Calculated properties

When In3GaAs4 in R3m is calculated with revTPSS, the calculated bandgap energy is 0.00 eV. Measurements on In0.75Ga0.25As (alloy, F-43m) find a band gap of 0.57 eV (12 K, band-to-band photoluminescence peak).